When the Ta-W-Mo compound Ta$_2$WMo$_6$ [C2/m] is calculated with PET-OMat-S (machine-learned potential), the average volume per atom is 16.3 Å³ per atom.

When hafnium chromium aluminum carbide (Hf$_3$CrAl$_2$C$_2$) [P3m1] is calculated with SevenNet-0 (machine-learned potential), the lowest zone-center optical phonon frequency (negative if imaginary) is 47.15 1/cm.

When the Sc-Pt-Ga compound Sc$_5$Pt$_4$Ga [P4/mmm] is calculated with MS-B86bl, the formation energy from the elements is -1.13 eV atom⁻¹.

We ran PBEsol+SOC on vanadium selenide (V$_2$Se$_3$) [R$\bar{3}$] and found that its largest magnitude of the atomic orbital moment μ$_L$ is 0.025 Bohr magnetons.

When cadmium mercury zinc telluride (Cd$_3$Hg$_2$ZnTe$_6$) [P3m1] ((0001) plane strained biaxially by +2.4%, remaining dimensions unchanged) is calculated with PBEsol (remark: doubtful: two programs disagree under PBEsol), the strain energy E$_s$ is 10.42 meV atom⁻¹.

We ran EAM (force field) on the W-Co-Cu compound WCo$_4$Cu [F$\bar{4}$3m] and found that its aggregate compressional wave velocity V$_P$ is 5.032 km s⁻¹, its aggregate shear-wave velocity V$_S$ is 2.567 km s⁻¹ and its Debye temperature derived from elastic moduli is 370.6 K.

We ran r2SCAN on Pb$_3$HgSSe$_3$ [Pm] (in the unit cell of Cd$_3$HgSSe$_3$) and found that its computed smallest direct gap is 0.559 eV.

We ran r2SCAN+D3(BJ) on C18H4Br4N4S4 [P-1] (at 2 GPa) (remark: doubtful: the cell isn't fully relaxed) and found that its average volume per atom is 12.9 Å³ per atom.

We ran PBEsol on Ca$_2$CN$_2$H$_2$ [P$\bar{3}$m1] and found that its m$_h$* (harmonic average over directions) is 1.488 m_0, its isotropic shear modulus μ (Hill approximation) is 19.81 GPa, its Young's modulus (Voigt–Reuss–Hill average) is 53.54 GPa, its C$_{11}$ is 94.65 GPa and its C$_{12}$ is 31.85 GPa.

We ran PBEsol on the Ga-Fe compound GaFe [P4/mmm] (in the unit cell of PtFe) and found that its average DOS within approximately ±0.4 eV of the Fermi level is 1.496 states/eV per atom and its largest local magnetic moment (spin contribution) is 1.611 Bohr magnetons.

We ran WC on the Ni-Cu compound Ni$_5$Cu$_3$ [R$\bar{3}$m] and found that its average DOS within approximately ±0.2 eV of the Fermi level is 1.197 states/eV per atom and its largest local magnetic moment (spin contribution) is 0.362 Bohr magnetons.

When C$_3$H$_9$ClSi [P2$_1$/m] is calculated with r2SCAN+rVV10, the computed smallest direct gap is 6.377 eV.

When Bi$_5$As$_4$S [Immm] is calculated with PET-OMat-S (machine-learned potential) (remark: without LO-TO splitting), the highest optical phonon frequency at Γ is 169 1/cm.

We ran PET-OMat-S (machine-learned potential) on In$_3$GaAs$_2$Sb$_2$ [Amm2] and found that its Debye temperature derived from elastic moduli is 217.8 K.

When LaHAt₂ [R3m, #160] (constrained to the LaFAt₂ lattice) is calculated with vdW-DF2, the bulk modulus is 15 GPa.

We ran PBEsol on the Ti-Ir-Cu-Al compound Ti$_3$IrCu$_2$Al$_3$ [P$\bar{6}$2m] (under an applied pressure of 12 GPa) and found that its average volume per atom is 13.9 Å³ per atom.

We ran PBEsol+D3(BJ) on C$_{10}$H$_6$Cl$_2$N$_2$S$_2$ [P$\bar{1}$] (under an applied pressure of 2 GPa) and found that its average volume per atom is 10.5 Å³ per atom. Experimentally, C10H6Cl2N2S2 (P-1) at ambient pressure has a volume of 12.72 Å³/atom (153 K, diffraction).

When the Nb-Fe compound Nb$_2$Fe$_7$ [C2/m] (in the unit cell of Hf$_2$Fe$_7$) is calculated with PBEsol+DMFT, the computed energy gap is 0.00 eV.

We ran r2SCAN+D3(BJ) on CH$_4$N$_2$O [P4/nmm] and found that its a-axis lattice constant is 4.964 Å, its lattice parameter c is 5.542 Å, its theoretical density is 1.460 g/cm^3 and its mean nearest-neighbour distance is 1.097 Å. As measured, CH4N2O (P4/nmm) has c = 5.57 Å (tetragonal, 298 K) and a density of 1.342 g/cm³ (tetragonal).

When GeSbF$_5$ [P1] is calculated with LDA (remark: doubtful: it includes the strain energy of another functional's geometry), the formation energy from the elements is -2.35 eV atom⁻¹.

When LaRhNiSnSb [P4/nmm] is calculated with PBEsol, the average DOS within approximately ±0.2 eV of the Fermi level is 0.632 states/eV per atom.

We ran r2SCAN+D3(BJ) on C$_{10}$H$_{16}$N$_4$O$_4$ [P2$_1$/c] and found that its average volume per atom is 9.1 Å³ per atom. As measured, C10H16N4O4 (P21/c) has a volume of 9.21 Å³/atom (150 K, diffraction).

We ran r2SCAN on Mg$_4$La$_4$BiAs$_3$O$_2$ [Amm2] (in the unit cell of Mg$_4$La$_4$BiSb$_3$O$_2$) and found that its mean nearest-neighbour distance is 2.610 Å and its average of the 9 shortest interatomic distances from the As site is 3.167 Å.

We ran LDA on 2H-WTe$_2$ [P6$_3$/mmc] (under an applied pressure of 1 GPa) and found that its average volume per atom is 23.4 Å³ per atom.